Computed values

Task: estimate the PBEsol result for Sn2Si3CGe4 [R3m] (under an applied pressure of 4 GPa).
Answer: volume 20.6 Å^3/atom

In experiments on unstrained Ba2ZrTiO6 (alloy, Pm-3m), the band gap is 3.3 eV (diffuse reflectance).
Task: estimate the LDA result for Ba2ZrTiO6 [Amm2] (+1% uniaxial strain along [100]).
Answer: computed band gap E_g 2.68 eV